Simulation summary

Q: What does CHGNet 0.3.0 (machine-learned potential) give for simple cubic elemental tin?
A: The average volume per atom is 31.1 A^3/atom.
When Sn (I41/amd) is measured, the volume is 27.06 Å³/atom (298 K, diffraction).

Task: estimate the r2SCAN meta-GGA result for NiCuAl2 intermetallic [P4/mmm, tetragonal].
Answer: formation enthalpy -0.47 eV atom⁻¹